Relaxed structures from a DFT study of interstitial C in LiTaO3 (R3c)

They can include metastable forms and reference structures, such as a clean host or a free molecule. Learned potentials proposed many of the starting structures, and made any amorphous part.

A periodic cell (CLi16O48Ta16, charge +4), relaxed in r2SCAN with forces of up to 0.20 eV/Å left:
81
Lattice="5.1374 -8.8982 0 -5.1374 -8.8982 0 -5.1374 -2.9661 -9.201" pbc="T T T"
Ta -2.571 -13.348 -8.986
Ta -7.71 -10.381 -8.551
Ta -5.237 -14.932 -8.49
Ta -2.604 -10.251 -8.487
Ta -5.011 -5.971 -8.485
O -1.745 -14.822 -7.615
O -4.26 -13.324 -7.614
O -1.703 -11.896 -7.612
O -4.195 -19.54 -7.524
O -4.175 -16.14 -7.475
O -6.667 -11.657 -7.522
O -4.183 -10.562 -7.476
O -7.114 -8.838 -7.529
O -4.484 -4.439 -7.487
O -6.829 -14.995 -7.439
O -1.864 -8.837 -7.443
O -4.152 -7.316 -7.442
Li -7.702 -13.254 -6.959
Li -5.22 -8.94 -6.95
Li -5.061 -17.851 -6.944
Li -2.567 -13.35 -6.375
Ta -2.585 -16.269 -6.196
Ta -5.084 -11.884 -6.2
Ta -0.041 -11.907 -6.198
Ta -2.568 -7.417 -6.205
Li -7.704 -10.392 -5.712
O -3.574 -17.617 -5.283
O -5.756 -10.349 -5.28
O -0.613 -10.331 -5.252
O -3.517 -3.191 -5.276
O -3.189 -14.772 -5.173
O -6.16 -13.164 -5.245
O -1.024 -13.179 -5.172
O -3.491 -12.098 -5.17
O -3.519 -8.766 -5.158
O -6.071 -7.651 -5.243
O -0.931 -7.568 -5.153
O -3.261 -5.924 -5.156
Li -0.093 -14.865 -4.575
Li -5.12 -14.738 -4.574
Li -2.49 -10.449 -4.577
Ta -5.045 -8.95 -3.991
Ta -0.007 -8.797 -3.985
Ta -2.657 -4.51 -3.991
Ta -2.572 -13.35 -3.767
O -1.825 -18.222 -3.072
C 2.568 -10.383 -3.075
O 1.278 -10.268 -3.069
O -2.024 -2.661 -3.072
O -1.607 -14.71 -2.854
O 0.925 -13.559 -2.9
O -4.232 -13.497 -2.856
O -1.867 -11.832 -2.86
O -4.132 -10.217 -2.9
O -1.535 -9.177 -2.905
O -4.601 -7.429 -2.909
O 0.643 -7.367 -2.909
O -1.562 -5.65 -2.908
Li -2.568 -7.421 -2.279
Li 0.178 -11.819 -2.246
Li 2.526 -7.593 -2.244
Li -0.138 -2.839 -2.24
Ta -0.02 -14.884 -1.601
Ta -2.523 -10.383 -1.596
Ta -0.031 -5.894 -1.598
O -3.184 -8.846 -0.66
O -1.017 -7.236 -0.656
O -1.009 -16.163 -0.567
O -0.659 -13.324 -0.578
O 1.547 -11.755 -0.558
O -3.546 -11.709 -0.573
O -0.925 -10.59 -0.553
O 1.885 -8.813 -0.558
O -3.504 -6.159 -0.65
O 1.633 -6.114 -0.572
O -0.649 -4.395 -0.569
O -0.873 -1.68 -0.56
Li -2.569 -13.349 -0.181
Li -5.057 -8.869 -0.06
Li -0.072 -8.849 -0.058
Li -2.577 -4.533 -0.065

A periodic cell (CLi38O114Ta38, charge +4), relaxed in r2SCAN with forces of up to 0.14 eV/Å left:
191
Lattice="7.706 10.3812 4.6005 12.8434 -1.483 -4.6005 -5.1374 11.8642 -4.6005" pbc="T T T"
O 5.981 10.349 -7.642
O 8.573 11.621 -7.571
O 8.388 8.925 -7.485
Li 10.298 8.87 -6.851
Li 7.711 13.336 -6.848
Li 5.141 8.897 -6.438
Ta 10.314 5.922 -6.154
Ta 2.565 10.424 -6.177
Ta 7.75 10.366 -6.178
Ta 10.27 14.808 -6.207
O 6.783 5.745 -5.256
O 1.589 9.053 -5.255
O 7.051 11.898 -5.257
O 12.185 2.998 -5.206
O 9.278 4.623 -5.206
O 11.953 5.721 -5.204
O 4.505 7.464 -5.217
O 9.671 7.472 -5.228
O 6.7 9.065 -5.217
O 11.857 9.073 -5.222
O -0.904 10.175 -5.232
O 4.217 10.166 -5.218
O 9.343 10.184 -5.212
O 1.926 11.895 -5.212
O 12.213 11.925 -5.217
O 4.111 13.535 -5.227
O 9.27 13.495 -5.23
O 6.775 14.619 -5.207
O 11.909 14.61 -5.24
O 9.611 16.333 -5.187
O 11.859 17.876 -5.179
Li 12.865 16.23 -4.654
Li 10.272 3.035 -4.555
Li 2.562 7.395 -4.586
Li 7.729 7.417 -4.587
Li 12.868 7.417 -4.559
Li 0.003 11.871 -4.574
Li 5.129 11.879 -4.585
Li 10.284 11.859 -4.574
Li 7.655 16.273 -4.581
Ta 12.846 19.279 -4.411
Ta 10.235 0.126 -3.877
Ta 7.695 4.445 -3.894
Ta 12.853 4.441 -3.861
Ta 0.006 8.91 -3.894
Ta 5.14 8.897 -3.866
Ta 10.307 8.874 -3.868
Ta 7.719 13.338 -3.893
Ta -2.598 13.352 -3.91
Ta 2.577 13.384 -3.868
Ta 12.867 13.37 -3.91
Ta 10.19 17.696 -3.876
Ta 15.546 17.77 -3.876
O 13.488 14.944 -2.97
O 13.683 17.826 -3.041
O 11.169 19.281 -3.042
O 8.632 -0.166 -2.883
O 5.791 1.51 -2.909
O 10.957 1.535 -2.875
O 3.568 3.116 -2.925
O 8.721 3.145 -2.929
O 13.851 3.102 -2.923
O 6.05 4.242 -2.92
O 11.202 4.247 -2.908
O 13.534 5.948 -2.897
O 3.186 5.972 -2.941
O 8.341 5.985 -2.933
O 1.017 7.583 -2.933
O 6.121 7.598 -2.871
O 11.336 7.577 -2.923
O 13.89 8.629 -2.903
O -1.633 8.674 -2.929
O 3.524 8.699 -2.87
O 8.652 8.668 -2.941
O 0.652 10.44 -2.921
O 5.776 10.398 -2.872
O 10.935 10.427 -2.925
O 16.088 10.414 -2.908
O -1.583 12.028 -2.909
O 8.718 12.013 -2.921
O 13.859 12.039 -2.94
O 3.583 12.054 -2.94
O 6.063 13.127 -2.933
O 0.919 13.152 -2.924
O 11.213 13.156 -2.909
O 16.315 13.15 -2.924
O -1.941 14.879 -2.94
O 3.186 14.924 -2.923
O 8.334 14.875 -2.928
O 16.405 16.441 -2.873
O 6.137 16.473 -2.906
O 11.246 16.454 -2.884
O 0.999 16.611 -2.903
O 3.498 17.643 -2.897
O 8.612 17.62 -2.869
Li 5.115 5.938 -2.373
Li 2.589 10.398 -2.37
Li 7.715 10.356 -2.373
Li -0.003 5.91 -2.272
Li 10.301 5.938 -2.269
Li 12.87 10.347 -2.284
Li 5.125 14.845 -2.269
Li 0.021 14.867 -2.285
Li 7.721 1.515 -2.25
Li 15.579 5.994 -2.226
Li 10.243 14.825 -2.25
Li 15.403 14.832 -2.249
Li 7.718 19.288 -2.247
Ta 5.147 2.905 -1.628
Ta -0.064 2.951 -1.578
Ta 10.267 3.001 -1.554
Ta 2.516 7.393 -1.589
Ta 7.756 7.376 -1.589
Ta 12.893 7.365 -1.578
Ta -0.054 11.888 -1.629
Ta 5.151 11.923 -1.589
Ta 10.327 11.9 -1.628
Ta 15.401 11.882 -1.607
Ta 7.683 16.286 -1.555
Ta 12.813 16.285 -1.578
Ta 2.593 16.378 -1.578
Ta 5.164 20.765 -1.607
Li 5.141 8.897 -1.078
O 4.222 7.191 -0.697
O 7.079 8.956 -0.697
O 4.122 10.547 -0.696
O 1.949 0.041 -0.64
O 4.121 1.646 -0.616
O 1.614 2.721 -0.637
O 6.768 2.763 -0.621
O 4.467 4.48 -0.608
O 9.624 4.521 -0.603
O 1.559 6.054 -0.627
O 6.715 6.121 -0.585
O 11.866 6.084 -0.606
O 9.395 7.217 -0.628
O 14.545 7.18 -0.612
O 1.948 8.923 -0.586
O 12.254 8.932 -0.637
O 17.264 8.971 -0.578
O 9.304 10.523 -0.608
O 19.501 10.512 -0.611
O 14.408 10.561 -0.64
O 11.932 11.641 -0.617
O 1.651 11.69 -0.609
O 6.759 11.65 -0.586
O 17.049 11.687 -0.587
O 4.47 13.422 -0.628
O 9.64 13.374 -0.621
O 14.764 13.404 -0.63
O 1.554 15.042 -0.637
O 6.69 14.969 -0.602
O 11.859 14.996 -0.612
O 4.214 16.128 -0.606
O 9.346 16.068 -0.627
O 7.076 17.834 -0.605
O 1.927 17.901 -0.612
O 4.172 19.436 -0.585
O 1.711 20.607 -0.579
Li 0.066 0.055 -0.052
Li 15.334 8.923 -0.053
Li 2.5 4.401 -0.004
Li 7.696 4.467 0.043
Li 10.355 8.857 -0.004
Li 7.698 13.326 0.042
Li 12.839 13.342 0.027
Li 2.567 13.433 -0.004
Li 5.206 17.764 0.046
Ta 5.049 5.86 0.593
Ta 7.818 10.339 0.592
Ta 2.554 10.495 0.592
Ta 10.281 5.94 0.74
Ta 12.857 10.351 0.691
Ta 5.131 14.828 0.739
Ta 10.242 14.816 0.732
O 5.693 7.73 1.521
C 5.141 8.899 1.517
O 3.852 9.005 1.522
O 5.877 9.962 1.521
O 13.91 9.027 1.631
O 3.49 5.757 1.694
O 10.942 7.476 1.675
O 8.686 9.04 1.694
O 11.207 10.158 1.661
O 8.239 11.836 1.697
O 6.095 13.484 1.703
O 8.605 14.575 1.677
O 5.788 16.356 1.691
Li 10.236 11.86 2.315
Li 7.569 7.526 2.372
Li 5.113 11.689 2.371

A periodic cell (CLi16O48Ta16, charge -2), relaxed in r2SCAN with forces of up to 0.50 eV/Å left:
81
Lattice="5.1374 -8.8982 0 -5.1374 -8.8982 0 -5.1374 -2.9661 -9.201" pbc="T T T"
Li -2.64 -7.365 -9.168
Li -2.517 -16.257 -9.119
Li -5.184 -11.802 -9.144
Ta -5.16 -14.818 -8.476
Ta -2.569 -10.388 -8.459
Ta -7.726 -10.298 -8.505
Ta -5.172 -5.776 -8.307
O -4.227 -4.136 -7.884
O -1.799 -15.014 -7.586
O -4.221 -19.354 -7.507
O -4.206 -16.142 -7.481
O -6.806 -15.019 -7.492
O -4.538 -13.271 -7.495
O -1.558 -11.726 -7.526
O -6.723 -11.635 -7.514
O -4.223 -10.56 -7.488
O -1.934 -8.856 -7.479
O -7.072 -8.792 -7.515
O -4.146 -7.166 -7.462
Li -7.637 -13.289 -6.944
Li -5.173 -8.846 -6.87
Li -2.677 -13.29 -6.823
Li -0.024 -8.9 -6.796
Ta 0.09 -11.916 -6.277
Ta -5.182 -11.83 -6.162
Ta -2.565 -7.412 -6.158
Ta -2.617 -16.266 -6.148
O -0.159 -13.906 -6.055
O -3.557 -17.624 -5.186
O -3.341 -14.809 -5.184
C -1.058 -13.287 -5.2
O -6.142 -13.174 -5.195
O -3.582 -11.981 -5.161
O -5.845 -10.289 -5.206
O -0.584 -10.326 -5.203
O -3.601 -8.723 -5.201
O -6.102 -7.597 -5.193
O -0.911 -7.622 -5.208
O -3.435 -3.16 -5.2
O -3.112 -5.929 -5.107
Li -2.506 -10.374 -4.572
Li 2.532 -10.358 -4.575
Li -5.051 -6.05 -4.427
Li -0.005 -5.905 -4.447
Ta -2.51 -13.295 -3.941
Ta -5.178 -8.898 -3.861
Ta -0.026 -8.912 -3.883
Ta -2.566 -4.43 -3.853
O -1.679 -17.975 -2.877
O -4.277 -13.591 -2.883
O 0.909 -13.545 -2.91
O -1.977 -11.729 -2.898
O -4.201 -10.186 -2.865
O 0.993 -10.233 -2.894
O -1.679 -9.09 -2.937
O 0.606 -7.393 -2.866
O -4.535 -7.342 -2.915
O -1.913 -2.902 -2.866
O -1.625 -14.663 -2.782
O -1.593 -5.737 -2.84
Li -0.054 -11.864 -2.572
Li 2.5 -7.388 -2.258
Li -2.571 -7.404 -2.236
Li 0.025 -2.986 -2.133
Ta -0.072 -14.798 -1.565
Ta 2.539 -10.379 -1.557
Ta -2.593 -10.362 -1.545
Ta 0.021 -5.843 -1.548
O -3.2 -8.73 -0.715
O -0.993 -16.158 -0.569
O -0.694 -13.266 -0.584
O -3.608 -11.666 -0.601
O 1.546 -11.69 -0.579
O -0.965 -10.527 -0.555
O 1.9 -8.844 -0.584
O -1.011 -7.205 -0.583
O -3.518 -6.059 -0.604
O 1.656 -6.134 -0.562
O -0.964 -1.672 -0.566
O -0.582 -4.34 -0.519
Li -5.082 -8.888 -0.075

A periodic cell (CLi38O114Ta38, charge -2), relaxed in r2SCAN with forces of up to 0.10 eV/Å left:
191
Lattice="7.706 10.3812 4.6005 12.8434 -1.483 -4.6005 -5.1374 11.8642 -4.6005" pbc="T T T"
O 8.624 9.202 -7.904
O 6.168 10.513 -7.564
O 8.646 11.786 -7.53
Li 10.365 8.932 -6.963
Li 5.056 8.939 -6.861
Li 7.694 13.359 -6.846
Ta 7.816 10.308 -6.308
Ta 10.3 5.917 -6.188
Ta 2.537 10.407 -6.171
Ta 10.287 14.84 -6.176
O 7.546 8.318 -6.082
O 12.187 3.006 -5.221
O 9.255 4.609 -5.24
O 6.747 5.701 -5.227
O 11.943 5.708 -5.232
O 4.387 7.401 -5.189
O 9.751 7.412 -5.154
C 6.662 8.942 -5.22
O 1.53 9.061 -5.237
O 11.88 9.067 -5.222
O -0.943 10.185 -5.213
O 4.116 10.213 -5.163
O 9.424 10.173 -5.24
O 1.893 11.949 -5.239
O 7.126 11.911 -5.229
O 12.208 11.921 -5.234
O 4.139 13.513 -5.229
O 9.308 13.527 -5.201
O 6.788 14.624 -5.24
O 11.937 14.642 -5.218
O 9.622 16.371 -5.23
O 11.821 17.962 -5.229
Li 10.275 2.966 -4.566
Li 12.843 7.407 -4.56
Li 5.186 11.848 -4.595
Li -0.01 11.873 -4.562
Li 10.284 11.87 -4.584
Li 7.699 16.299 -4.556
Li 7.809 7.274 -4.467
Li 2.539 7.432 -4.529
Li 12.873 16.345 -4.54
Ta 10.29 -0.015 -3.88
Ta 7.69 4.435 -3.895
Ta 12.882 4.449 -3.896
Ta -0.005 8.879 -3.893
Ta 5.205 8.927 -3.949
Ta 10.294 8.905 -3.89
Ta 7.684 13.294 -3.928
Ta -2.565 13.386 -3.892
Ta 2.587 13.376 -3.876
Ta 12.843 13.357 -3.872
Ta 10.262 17.795 -3.875
Ta 15.388 17.937 -3.724
O 13.625 17.568 -3.007
O 8.629 -0.213 -2.928
O 5.79 1.542 -2.93
O 10.915 1.519 -2.922
O 3.566 3.119 -2.926
O 8.704 3.119 -2.933
O 13.854 3.123 -2.913
O 11.197 4.239 -2.934
O 6.045 4.252 -2.934
O 3.192 5.941 -2.888
O 8.335 5.971 -2.938
O 13.493 5.981 -2.916
O 0.97 7.56 -2.918
O 11.307 7.582 -2.915
O 3.419 8.631 -2.904
O -1.655 8.691 -2.928
O 8.652 8.662 -2.924
O 13.775 8.706 -2.911
O 0.636 10.428 -2.934
O 10.94 10.429 -2.91
O 16.066 10.437 -2.928
O 5.75 10.489 -2.921
O 3.549 12.048 -2.906
O 8.712 12.009 -2.927
O 13.848 12.019 -2.928
O -1.548 12.061 -2.938
O 11.19 13.136 -2.927
O 0.931 13.16 -2.924
O 6.047 13.16 -2.926
O 16.325 13.155 -2.919
O -1.89 14.909 -2.937
O 3.206 14.904 -2.918
O 8.325 14.874 -2.935
O 13.479 14.869 -2.911
O 11.225 16.444 -2.921
O 0.996 16.488 -2.875
O 6.122 16.486 -2.926
O 16.41 16.548 -2.897
O 3.483 17.604 -2.906
O 8.608 17.599 -2.93
O 10.894 19.33 -2.915
O 6.094 7.547 -2.8
Li 7.681 10.35 -2.545
Li 7.709 1.481 -2.264
Li 0.013 5.926 -2.258
Li 10.265 5.947 -2.276
Li 15.41 5.94 -2.258
Li 2.582 10.359 -2.299
Li 12.848 10.386 -2.258
Li 0.016 14.838 -2.251
Li 5.121 14.844 -2.269
Li 10.238 14.807 -2.277
Li 15.394 14.859 -2.279
Li 7.69 19.279 -2.265
Li 5.114 5.927 -2.247
Ta 0.007 2.975 -1.586
Ta 5.147 2.978 -1.582
Ta 10.28 2.984 -1.596
Ta 7.646 7.415 -1.585
Ta 12.838 7.416 -1.575
Ta 17.975 7.415 -1.58
Ta 2.596 7.457 -1.605
Ta 0.019 11.875 -1.591
Ta 5.141 11.867 -1.586
Ta 10.264 11.856 -1.583
Ta 15.418 11.858 -1.585
Ta 7.697 16.29 -1.607
Ta 12.796 16.335 -1.571
Ta 5.116 20.764 -1.569
Ta 2.556 16.373 -1.533
O 1.974 0.14 -0.718
O 4.163 1.664 -0.619
O 1.663 2.804 -0.64
O 6.796 2.789 -0.628
O 4.505 4.511 -0.62
O 9.628 4.496 -0.623
O 1.552 6.084 -0.621
O 6.726 6.067 -0.574
O 11.846 6.093 -0.612
O 4.209 7.208 -0.594
O 9.349 7.197 -0.628
O 14.493 7.217 -0.621
O 1.908 8.951 -0.604
O 7.054 8.951 -0.607
O 12.198 8.953 -0.627
O 17.325 8.95 -0.627
O 4.135 10.545 -0.621
O 9.284 10.537 -0.605
O 14.413 10.539 -0.631
O 19.551 10.541 -0.636
O 1.662 11.672 -0.626
O 6.77 11.686 -0.598
O 11.925 11.669 -0.631
O 17.064 11.653 -0.624
O 4.476 13.415 -0.626
O 9.613 13.383 -0.628
O 14.758 13.38 -0.621
O 1.573 15.006 -0.606
O 6.691 14.987 -0.625
O 11.814 14.962 -0.635
O 4.219 16.126 -0.61
O 9.335 16.103 -0.619
O 7.051 17.841 -0.633
O 1.978 17.887 -0.554
O 4.103 19.464 -0.628
O 1.619 20.553 -0.596
Li 2.58 4.481 0.026
Li 5.126 8.91 0.02
Li 10.27 8.89 0.034
Li 15.406 8.899 0.047
Li 12.831 13.349 0.027
Li 2.567 13.36 0.03
Li 7.702 13.356 0.038
Li 5.096 17.833 0.016
Li 7.716 4.448 0.075
Ta 5.145 5.94 0.734
Ta 10.251 5.958 0.71
Ta 2.565 10.385 0.715
Ta 7.702 10.385 0.704
Ta 12.831 10.394 0.716
Ta 5.129 14.824 0.711
Ta 10.272 14.827 0.713
O 3.492 5.744 1.686
O 5.792 7.467 1.695
O 10.91 7.48 1.675
O 3.571 9.061 1.67
O 8.694 9.071 1.688
O 13.823 9.063 1.669
O 6.059 10.178 1.686
O 11.194 10.178 1.653
O 8.345 11.917 1.675
O 6.129 13.51 1.68
O 8.606 14.618 1.657
O 5.786 16.356 1.674
Li 5.14 11.864 2.336
Li 10.275 11.854 2.325
Li 7.722 7.422 2.45
Li 7.764 10.384 4.498

A periodic cell (CLi16O48Ta16, charge +4), relaxed in HSE06 with forces of up to 0.13 eV/Å left:
81
Lattice="5.1374 -8.8982 0 -5.1374 -8.8982 0 -5.1374 -2.9661 -9.201" pbc="T T T"
Ta -2.57 -13.348 -8.963
Ta -7.71 -10.381 -8.552
Ta -5.232 -14.933 -8.489
Ta -2.608 -10.255 -8.485
Ta -5.012 -5.966 -8.483
O -1.744 -14.82 -7.614
O -4.259 -13.323 -7.614
O -1.704 -11.896 -7.61
O -4.184 -19.548 -7.522
O -4.175 -16.128 -7.472
O -6.666 -11.644 -7.518
O -4.174 -10.566 -7.475
O -7.128 -8.842 -7.526
O -4.494 -4.444 -7.484
O -6.816 -15.002 -7.436
O -1.876 -8.843 -7.44
O -4.154 -7.301 -7.436
Li -5.06 -17.855 -6.957
Li -7.701 -13.254 -6.971
Li -5.225 -8.942 -6.963
Li -2.568 -13.351 -6.363
Ta -2.587 -16.271 -6.193
Ta -5.084 -11.881 -6.198
Ta -0.038 -11.908 -6.195
Ta -2.568 -7.419 -6.21
Li -7.704 -10.392 -5.723
O -3.58 -17.604 -5.284
O -5.741 -10.348 -5.283
O -0.602 -10.334 -5.257
O -3.523 -3.203 -5.279
O -3.176 -14.777 -5.167
O -6.159 -13.152 -5.248
O -1.024 -13.165 -5.166
O -3.502 -12.104 -5.165
O -3.525 -8.75 -5.154
O -6.08 -7.659 -5.247
O -0.941 -7.581 -5.151
O -3.244 -5.926 -5.154
Li -0.094 -14.868 -4.585
Li -5.119 -14.738 -4.584
Li -2.49 -10.449 -4.587
Ta -5.044 -8.949 -3.992
Ta -0.009 -8.797 -3.986
Ta -2.657 -4.512 -3.992
Ta -2.572 -13.35 -3.765
O -1.824 -18.236 -3.077
C 2.567 -10.383 -3.082
O 1.289 -10.258 -3.074
O -2.039 -2.654 -3.078
O -1.601 -14.692 -2.85
O 0.939 -13.567 -2.9
O -4.22 -13.513 -2.854
O -1.889 -11.833 -2.858
O -4.135 -10.2 -2.897
O -1.523 -9.191 -2.904
O -4.622 -7.432 -2.907
O 0.628 -7.375 -2.906
O -1.556 -5.63 -2.906
Li 0.184 -11.823 -2.252
Li -2.569 -7.422 -2.286
Li 2.519 -7.6 -2.247
Li -0.14 -2.834 -2.245
Ta -0.022 -14.885 -1.599
Ta -2.521 -10.385 -1.594
Ta -0.031 -5.892 -1.596
O -3.169 -8.85 -0.656
O -1.019 -7.22 -0.65
O -1.013 -16.147 -0.565
O -0.644 -13.324 -0.574
O -3.552 -11.696 -0.569
O -0.934 -10.602 -0.554
O -3.514 -6.169 -0.647
O 1.625 -6.127 -0.568
O -0.631 -4.396 -0.568
O 1.553 -11.743 -0.544
O 1.896 -8.823 -0.541
O -0.886 -1.681 -0.544
Li -2.569 -13.351 -0.203
Li -5.056 -8.865 -0.07
Li -0.076 -8.852 -0.069
Li -2.572 -4.537 -0.075

A periodic cell (CLi16O48Ta16, charge -2), relaxed in HSE06 with forces of up to 0.26 eV/Å left:
81
Lattice="5.1374 -8.8982 0 -5.1374 -8.8982 0 -5.1374 -2.9661 -9.201" pbc="T T T"
Li -5.185 -11.802 -9.154
Li -2.639 -7.365 -9.178
Li -2.513 -16.257 -9.125
Ta -5.159 -14.82 -8.469
Ta -2.568 -10.386 -8.455
Ta -7.724 -10.296 -8.507
Ta -5.173 -5.781 -8.322
O -4.251 -4.145 -7.881
O -1.775 -15.025 -7.583
O -4.208 -19.366 -7.506
O -4.201 -16.128 -7.476
O -6.797 -15.029 -7.49
O -4.55 -13.275 -7.489
O -1.556 -11.71 -7.515
O -6.72 -11.621 -7.511
O -4.209 -10.572 -7.485
O -1.951 -8.856 -7.476
O -7.085 -8.795 -7.513
O -4.146 -7.143 -7.457
Li -7.639 -13.288 -6.961
Li -5.173 -8.847 -6.881
Li -2.672 -13.292 -6.83
Li -0.024 -8.908 -6.806
Ta 0.095 -11.914 -6.283
Ta -5.181 -11.83 -6.16
Ta -2.563 -7.411 -6.154
Ta -2.617 -16.268 -6.144
O -0.172 -13.89 -6.044
O -3.56 -17.614 -5.187
O -3.324 -14.815 -5.175
C -1.064 -13.29 -5.193
O -6.151 -13.155 -5.191
O -3.598 -11.99 -5.156
O -5.831 -10.291 -5.204
O -0.568 -10.333 -5.201
O -3.603 -8.705 -5.199
O -6.113 -7.609 -5.193
O -0.922 -7.633 -5.208
O -3.45 -3.169 -5.204
O -3.097 -5.929 -5.109
Li -2.502 -10.377 -4.58
Li 2.531 -10.361 -4.586
Li -0.002 -5.905 -4.455
Li -5.054 -6.05 -4.439
Ta -2.512 -13.287 -3.943
Ta -5.179 -8.896 -3.859
Ta -0.026 -8.915 -3.882
Ta -2.569 -4.432 -3.848
O -1.67 -17.985 -2.878
O -4.27 -13.604 -2.873
O 0.919 -13.553 -2.907
O -1.99 -11.729 -2.898
O -4.198 -10.167 -2.864
O 0.995 -10.221 -2.891
O -1.665 -9.098 -2.935
O 0.592 -7.398 -2.865
O -4.552 -7.344 -2.914
O -1.932 -2.907 -2.863
O -1.626 -14.648 -2.773
O -1.591 -5.722 -2.841
Li -0.058 -11.868 -2.578
Li 2.499 -7.386 -2.267
Li -2.572 -7.406 -2.24
Li 0.025 -2.986 -2.145
Ta -0.078 -14.798 -1.565
Ta 2.537 -10.378 -1.557
Ta -2.59 -10.365 -1.548
Ta 0.025 -5.841 -1.55
O -3.181 -8.739 -0.709
O -0.994 -16.144 -0.561
O -0.675 -13.268 -0.579
O -3.608 -11.651 -0.602
O 1.543 -11.671 -0.573
O -0.976 -10.542 -0.551
O 1.917 -8.845 -0.584
O -1.011 -7.188 -0.581
O -3.529 -6.071 -0.602
O 1.645 -6.144 -0.557
O -0.976 -1.68 -0.568
O -0.564 -4.342 -0.519
Li -5.079 -8.89 -0.081

A periodic cell (CLi16O48Ta16, charge +4), relaxed in DD-RSH-CAM with forces of up to 0.25 eV/Å left:
81
Lattice="5.1374 -8.8982 0 -5.1374 -8.8982 0 -5.1374 -2.9661 -9.201" pbc="T T T"
Ta -2.571 -13.35 -8.948
Ta -5.232 -14.944 -8.49
Ta -7.709 -10.382 -8.549
Ta -2.618 -10.248 -8.487
Ta -5.002 -5.961 -8.485
O -1.736 -14.824 -7.612
O -4.267 -13.327 -7.612
O -1.704 -11.887 -7.61
O -4.178 -19.561 -7.518
O -4.172 -16.122 -7.463
O -6.658 -11.632 -7.515
O -4.17 -10.571 -7.465
O -7.142 -8.841 -7.522
O -4.5 -4.445 -7.474
O -6.805 -15.016 -7.427
O -1.894 -8.845 -7.43
O -4.147 -7.284 -7.427
Li -5.061 -17.861 -6.967
Li -7.695 -13.252 -6.981
Li -5.229 -8.938 -6.973
Li -2.568 -13.351 -6.357
Ta -2.591 -16.277 -6.189
Ta -5.088 -11.874 -6.193
Ta -0.031 -11.909 -6.191
Ta -2.568 -7.419 -6.214
Li -7.704 -10.392 -5.73
O -3.591 -17.592 -5.286
O -5.726 -10.344 -5.285
O -0.589 -10.34 -5.257
O -3.527 -3.218 -5.282
O -3.16 -14.773 -5.172
O -1.035 -13.152 -5.17
O -6.162 -13.137 -5.249
O -3.506 -12.121 -5.169
O -6.091 -7.667 -5.248
O -3.535 -8.73 -5.147
O -0.952 -7.6 -5.144
O -3.221 -5.925 -5.147
Li -0.095 -14.868 -4.596
Li -5.119 -14.737 -4.594
Li -2.489 -10.452 -4.598
Ta -5.044 -8.944 -3.994
Ta -0.014 -8.799 -3.988
Ta -2.653 -4.514 -3.993
Ta -2.572 -13.351 -3.764
O -1.824 -18.251 -3.093
C 2.567 -10.383 -3.097
O 1.302 -10.251 -3.09
O -2.051 -2.646 -3.094
O 0.954 -13.581 -2.897
O -4.205 -13.539 -2.851
O -1.918 -11.834 -2.855
O -4.129 -10.18 -2.895
O -1.513 -9.215 -2.901
O -4.65 -7.429 -2.904
O 0.608 -7.382 -2.902
O -1.539 -5.608 -2.903
O -1.586 -14.666 -2.847
Li 0.197 -11.829 -2.256
Li 2.508 -7.608 -2.251
Li -2.569 -7.422 -2.285
Li -0.142 -2.82 -2.248
Ta -0.024 -14.886 -1.598
Ta -2.518 -10.385 -1.593
Ta -0.031 -5.89 -1.595
O -3.152 -8.851 -0.651
O -1.023 -16.129 -0.561
O -0.629 -13.327 -0.574
O -3.557 -11.682 -0.57
O -0.943 -10.619 -0.551
O -1.029 -7.205 -0.646
O -3.522 -6.186 -0.643
O 1.616 -6.137 -0.569
O -0.612 -4.397 -0.564
O 1.546 -11.739 -0.519
O 1.903 -8.818 -0.517
O -0.885 -1.689 -0.52
Li -2.569 -13.351 -0.235
Li -5.053 -8.859 -0.085
Li -0.082 -8.852 -0.084
Li -2.57 -4.544 -0.089
